{"compound": "Na3CoO2", "space_group": "P4_2/mnm", "method": "HSE06", "theoretical widest gap near the Fermi level [eV]": 2.334, "theoretical gap between filled and empty levels [eV]": 2.334, "largest spin moment on one atom [μB]": 1.869}
{"compound": "Zn3Mo2O9", "space_group": "P2_1/m", "system": "vanadium incorporated on the molybdenum sublattice (site 1 of 2), 1/4 substitution", "method": "HSE06", "remark": "doubtful: a label or description may not fit the structure that was computed", "theoretical widest gap near the Fermi level [eV]": 3.896}
{"compound": "Ba2NH", "space_group": "P-3m1", "system": "sulfur incorporated on the nitrogen sublattice, 1/9 substitution", "method": "HSE06", "theoretical widest gap near the Fermi level [eV]": 2.355, "theoretical gap between filled and empty levels [eV]": 0.000}
{"compound": "MgC2", "space_group": "P4_2/mnm", "system": "hafnium incorporated on the magnesium sublattice, 1/16 substitution", "method": "GW (G0W0 from r²SCAN)", "theoretical widest gap near the Fermi level [eV]": 2.653, "theoretical gap between filled and empty levels [eV]": 1.054}
{"compound": "CaMn2As2", "space_group": "P-3m1", "system": "selenium incorporated on the arsenic sublattice, 1/12 substitution", "method": "HSE06", "remark": "doubtful: the k-mesh, or the interpolation on it, may be too coarse", "theoretical widest gap near the Fermi level [eV]": 0.824, "net spin moment of the cell [μB]": 0.500}
{"compound": "ordered ZnS0.75Se0.25", "space_group": "Pmc2_1", "system": "boron incorporated on the zinc sublattice (site 2 of 4), 1/16 substitution", "method": "vdW-DF2", "remark": "doubtful: the moment doesn't fit the electron count, so bands are partly filled on this k-mesh", "theoretical widest gap near the Fermi level [eV]": 1.238, "theoretical gap between filled and empty levels [eV]": 0.000}
{"compound": "Ag4TeO4S", "space_group": "P2_13", "system": "silicon incorporated on the sulfur sublattice, 1/4 substitution", "method": "HISS", "theoretical widest gap near the Fermi level [eV]": 1.440, "theoretical gap between filled and empty levels [eV]": 0.055}
{"compound": "Mg2Cd3Zn3S8", "space_group": "Pm", "system": "neutral cadmium vacancy (site 1 of 3), 32-atom supercell", "method": "r²SCAN", "remark": "doubtful: the moment doesn't fit the electron count, so bands are partly filled on this k-mesh", "theoretical widest gap near the Fermi level [eV]": 2.115, "theoretical gap between filled and empty levels [eV]": 0.000}
{"compound": "Ca3InN3", "space_group": "P6_3/m", "system": "neutral hydrogen interstitial, 28-atom supercell", "method": "r²SCAN+D4", "theoretical widest gap near the Fermi level [eV]": 0.357, "theoretical gap between filled and empty levels [eV]": 0.000}
{"compound": "LaTaN2O", "space_group": "Fmm2", "method": "PBEsol", "theoretical widest gap near the Fermi level [eV]": 0.826, "theoretical gap between filled and empty levels [eV]": 0.826, "experiment": "LaTaN2O (perovskite): optical gap = 2.0 eV (powder, 298 K, diffuse reflectance onset)"}
{"compound": "In5Ga3PAs7", "space_group": "Pmm2", "method": "r²SCAN50", "theoretical widest gap near the Fermi level [eV]": 2.764, "theoretical gap between filled and empty levels [eV]": 2.764}
{"compound": "HgP2", "space_group": "P4_32_12", "system": "lead incorporated on the phosphorus sublattice (next to 2 P), 1/32 substitution", "method": "HSE06", "theoretical widest gap near the Fermi level [eV]": 0.584, "theoretical gap between filled and empty levels [eV]": 0.000}
{"compound": "Ag2GeS3", "space_group": "Cmc2_1", "system": "gallium incorporated on the germanium sublattice, 1/6 substitution", "method": "WC", "theoretical widest gap near the Fermi level [eV]": 0.632, "theoretical gap between filled and empty levels [eV]": 0.000, "experiment": "undoped Ag2GeS3 (Cmc21): band gap = 1.98 eV (optical absorption edge)"}
{"compound": "ZnIn2TiO6", "space_group": "R3", "system": "neutral interstitial oxygen, 40-atom supercell", "method": "AM05", "theoretical widest gap near the Fermi level [eV]": 2.460, "theoretical gap between filled and empty levels [eV]": 2.460}
{"compound": "Ga7As5Sb2", "space_group": "P1", "system": "neutral oxygen interstitial, 28-atom supercell", "method": "GW (G0W0 from r²SCAN)", "theoretical widest gap near the Fermi level [eV]": 1.048, "theoretical gap between filled and empty levels [eV]": 1.048}
{"compound": "Y2ScAlN4", "space_group": "C2/m", "system": "strontium incorporated on the yttrium sublattice, 1/8 substitution", "method": "HSE06", "theoretical widest gap near the Fermi level [eV]": 1.542, "theoretical gap between filled and empty levels [eV]": 0.000}
{"compound": "Ga5Al3As6Sb2", "space_group": "Pm", "system": "Te substituting for Sb (next to 1 Al and 3 Ga), 1 in 4", "method": "LDA", "theoretical widest gap near the Fermi level [eV]": 0.372, "theoretical gap between filled and empty levels [eV]": 0.000}
{"compound": "In2Al4P5As", "space_group": "P3m1", "system": "neutral arsenic on the phosphorus site (site 4 of 5), 48-atom supercell", "method": "LDA", "theoretical widest gap near the Fermi level [eV]": 1.261, "theoretical gap between filled and empty levels [eV]": 1.261}
{"compound": "MgZnSSe", "space_group": "Pm", "system": "iodine incorporated on the selenium sublattice (site 4 of 4), 1/8 substitution", "method": "HSE12", "theoretical widest gap near the Fermi level [eV]": 1.568, "theoretical gap between filled and empty levels [eV]": 0.470, "net spin moment of the cell [μB]": 0.982, "largest spin moment on one atom [μB]": 0.169}
{"compound": "La2FeAlO6", "space_group": "R-3", "method": "HSE06", "remark": "not the ground state", "theoretical widest gap near the Fermi level [eV]": 3.696, "theoretical gap between filled and empty levels [eV]": 3.696, "largest spin moment on one atom [μB]": 4.159}
{"compound": "Mn2Cr3AlSe8", "space_group": "R-3m", "system": "neutral aluminum on the chromium site, 28-atom supercell", "method": "LDA", "theoretical widest gap near the Fermi level [eV]": 0.234, "theoretical gap between filled and empty levels [eV]": 0.234}
{"compound": "stannite Cu2ZnGeS4", "space_group": "I-42m", "system": "silver incorporated on the germanium sublattice, 1/4 substitution", "method": "HSE06", "theoretical widest gap near the Fermi level [eV]": 1.198, "theoretical gap between filled and empty levels [eV]": 0.000, "experiment": "undoped Cu2ZnGeS4 (stannite, I-42m): band gap = 2.25 eV (300 K, direct)"}
{"compound": "Mg4Zn4S5Te3", "space_group": "P3m1", "method": "r²SCAN", "theoretical widest gap near the Fermi level [eV]": 0.596, "theoretical gap between filled and empty levels [eV]": 0.596}
{"compound": "Rb2ReFCl5", "space_group": "I4mm", "system": "neutral fluorine vacancy, 36-atom supercell", "method": "DD-r²SCANH", "theoretical widest gap near the Fermi level [eV]": 3.777, "theoretical gap between filled and empty levels [eV]": 3.777, "net spin moment of the cell [μB]": 13}
{"compound": "La2OS2", "space_group": "Ibam", "method": "DSH", "theoretical widest gap near the Fermi level [eV]": 2.350, "theoretical gap between filled and empty levels [eV]": 2.350}
{"compound": "Sr2ScRuO6", "space_group": "R-3", "method": "r²SCAN+rVV10", "remark": "not the ground state", "theoretical widest gap near the Fermi level [eV]": 0.685, "theoretical gap between filled and empty levels [eV]": 0.685}
{"compound": "Sr3CaHf4O12", "space_group": "Pm", "system": "tantalum incorporated on the hafnium sublattice (site 1 of 2), 1/8 substitution", "method": "r²SCAN+D3(BJ)-ATM", "theoretical widest gap near the Fermi level [eV]": 3.957, "theoretical gap between filled and empty levels [eV]": 0.151}
{"compound": "NiV2O6", "space_group": "Amm2", "method": "r²SCAN", "theoretical widest gap near the Fermi level [eV]": 1.262, "theoretical gap between filled and empty levels [eV]": 1.262}
{"compound": "SrH4O2I2", "space_group": "C2/m", "system": "selenium incorporated on the iodine sublattice, 1/6 substitution", "method": "HISS", "theoretical widest gap near the Fermi level [eV]": 2.744, "theoretical gap between filled and empty levels [eV]": 2.481, "net spin moment of the cell [μB]": 1, "largest spin moment on one atom [μB]": 0.639}
{"compound": "LaH2I", "space_group": "P-3m1", "system": "yttrium incorporated on the lanthanum sublattice, Y doping level: 25%", "method": "HSE06+D3", "theoretical widest gap near the Fermi level [eV]": 2.468, "theoretical gap between filled and empty levels [eV]": 2.468}
{"compound": "scheelite-type BaWO4", "space_group": "I4_1/a", "system": "titanium incorporated on the tungsten sublattice, 1/8 substitution", "method": "r²SCAN", "theoretical widest gap near the Fermi level [eV]": 4.299, "theoretical gap between filled and empty levels [eV]": 0.000}
{"compound": "Sc3AlO6", "space_group": "Cmc2_1", "system": "nitrogen incorporated on the oxygen sublattice (site 2 of 4), 1/24 substitution", "method": "DD-r²SCANH", "remark": "doubtful", "theoretical widest gap near the Fermi level [eV]": 3.941}